Calculated properties

compound  space group  system  method  remark  calculated minimum direct band gap [eV]  expt.
PtSnMoSe6  R3  sheet, 2 layers  LDA  doubtful: the cells may differ in a second way, such as a distortion that only some of them made, so their differences needn't come from the stated change  0.414  -
(110) zinc blende cadmium(II) selenide surface  F-43m  6.6 Å film  GGA-PBEsol  -  1.447  bulk CdSe (zincblende, F-43m): band gap = 1.7 eV (300 K)
BiSbSTe2  R3m  -  HSE  -  0.777  -
zirconium nitride bromide (ZrNBr)  Pmmn  sheet, 1 layer  HSE06@PBE  -  3.149  -
titanium orthosilicate (TiSiO4)  Pmn2_1  (100) surface plane, 7.0 Å film  GGA-PBEsol  -  1.580  -
Ge1 Sb2 Se1 Te3  R3m  sheet, 1 layer  r²SCAN+rVV10  -  0.873  -
indium monophosphide (InP)  -  (110) surface plane, 6.2 Å film  HSEsol  -  1.690  bulk InP (zincblende, F-43m): band gap = 1.42 eV (0 K)
galena (PbS)  Fm-3m  (110) surface, 12.5 Å film  GGA-PBEsol  -  0.967  bulk PbS (rocksalt, Fm-3m): smallest direct gap = 0.41 eV (300 K)
(010) O5 Ta1 V1 surface  P2_1/m  5.6 Å film  vdW-DF2  -  2.222  -
(11-20) wurtzite magnesium selenide surface  P6_3mc  8.4 Å film  HSE06@PBE  -  3.801  bulk MgSe (zinc blende, F-43m): band gap = 4.05 eV (300 K)
Al3PAsSb  P3m1  (11-20) surface, 4.1 Å film  HSE06+D3(BJ)  -  2.647  -
titanium(IV) oxide (anatase)  -  (100) surface plane, 7.6 Å film  GGA-PBEsol  -  2.748  bulk TiO2 (anatase, I41/amd): smallest direct gap = 3.98 eV (experiment quoted from earlier work)
(110) Ge1 Te4 Zr1 surface  Cmc2_1  11.5 Å film  r²SCAN  -  0.633  -
ordered InTe0.5Se0.5  R3m  sheet, 1 layer  HSE  -  1.916  -
molybdomenite (lead(II) selenite)  -  (001) surface plane, 19.2 Å film  HSE06@PBE  doubtful: the cells may differ in a second way, such as a distortion that only some of them made, so their differences needn't come from the stated change  4.291  bulk PbSeO3 (P21/m): band gap = 3.17 eV
(11-20) Al3 As3 Bi1 Ga1 surface  R3m  4.1 Å film  r²SCAN  -  2.124  -